DFT results

Formula	Space group	System	Functional	Remark	Result	measured
FeLaSi (100) surface	P4/nmm	10.1 Å thick film	GGA-PBEsol	doubtful	work function φ 3.23 eV	FeLaSi (P4/nmm): work function = 3.2 eV (powder)
Ga3As2Sb (100) surface	C2	12.4 Å thick film	HSE06@PBE	-	computed VBM–CBM gap 1.26 eV	-